DFT results

Sc3SbBi2 (P-3m1), on the lattice of Y3SbBi2 / HSE06 / N(E) within ~0.2 eV of EF: 0.104 states/eV per atom
ordered Cs₀.₅Rb₀.₅Te (#26), -1% (001) biaxial strain / HSE06 / lowest q = 0 optical phonon frequency ν_opt (minus sign if imaginary): 26.77 cm^-1
CuSbSn (#216) / BLYP (remark: doubtful: it includes the strain energy of another functional's geometry) / E_f: 0.2 eV/atom
Tl₂HSeBr (#11), +2.4% (001) biaxial strain / r²SCAN / first-shell Br bond distance (max.): 3.203 Å / lattice strain Δd/d0 of the (001) planes: -2.413 %
2H-vanadium ditelluride / HSE06+D3(BJ) / highest spin magnetic moment among all atomic sites: 1.327 Bohr magnetons
MgRhZn (#38) / r²SCAN / lowest q = 0 optical phonon frequency ν_opt (minus sign if imaginary): 77.67 cm^-1
Ca₂AlGaTa₂O₁₀ (#5) / MACE-MPA-0 (machine-learned potential) (remark: doubtful: the cell is unstable against strain in DFT) / Voigt–Reuss–Hill shear modulus: 44.62 GPa / Hill-averaged Young's modulus: 116.5 GPa / νH: 0.305 / longitudinal sound velocity vl (polycrystalline): 5.403 km s⁻¹ / transverse acoustic velocity vT in polycrystalline form: 2.860 km s⁻¹ / Debye temperature from elastic constants: 401.8 K
HfTiMoCo (#99) / MACE-MPA-0 (machine-learned potential) (remark: without LO-TO splitting) / ω_max(Γ): 239 cm^-1
BVO₄ (#141) / DD-RSH-CAM / calculated min. direct gap: 2.854 eV
La₆InPb₃ (#25) / PET-MAD-S 1.6 (machine-learned potential) / K0: 43 GPa
Lu₆As₂PSb₃ (#12) / MACE-MPA-0 (machine-learned potential) / volume per atom: 25 Å³ per atom
ordered Hf₀.₅Zr₁.₅Pt (#99) / PET-OMat-S (machine-learned potential) (remark: without LO-TO splitting) / ω_max(Γ): 222 cm^-1
titanite (calcium titanium silicate) (#15) / r2SCAN+D3(BJ)-ATM / volume per atom: 11 Å³ per atom; vs experimental value: volume 11.43 Å³/atom (diffraction)
Cd₃ZnS₃Se (#156) / M06-SX / calculated min. direct gap: 1.860 eV
La₂InCd (#123) / HSE06 / volume per atom: 31 Å³ per atom
CsK4H5 (C2/m), -0.5% biaxial strain in the (001) plane / MACE-MPA-0 (machine-learned potential) / strain energy per atom: 0.142 meV/atom / mean in-plane normal stress in the tension-positive convention: -0.191 GPa
Lu₃RhNi₂ (#123), cell parameters taken from Sc₃RhNi₂ / WC / N(E) within ~0.2 eV of EF: 0.542 states/eV per atom
NbVMoO₈ (#8) / LDA (remark: doubtful: it includes the strain energy of another functional's geometry) / mixing energy relative to V₂MoO₈ and Nb₂MoO₈ in the Cm structure: 5.146 meV/atom
Y4HfZrN6 (C2/m), -3.6% biaxial strain in the (001) plane, other dimensions held / r²SCAN / lowest q = 0 optical phonon frequency ν_opt (minus sign if imaginary): 141.7 cm^-1
SrAgPO4 (Cmcm) / HSE06 / calculated Eg: 3.7 eV
La₂YMg (#47) / rev-vdW-DF2 / N(E) within ~0.2 eV of EF: 1.254 states/eV per atom / average vF: 2.441 10⁵ m/s
Au₃NbTe₄ (#215), -1% (110) biaxial strain / PBEsol (remark: doubtful) / static εr: 13
rock-salt tantalum monocarbide (#225), uniaxially strained by -1.5% along [111] / LDA (remark: without LO-TO splitting) / ω_max(Γ): 581 cm^-1
Y₃InN (#221) / r²SCAN / lowest q = 0 optical phonon frequency ν_opt (minus sign if imaginary): 113.5 cm^-1 / electron-phonon interaction constant lambda: 0.212 / mean free path of electrons at room temperature: 9.754 nm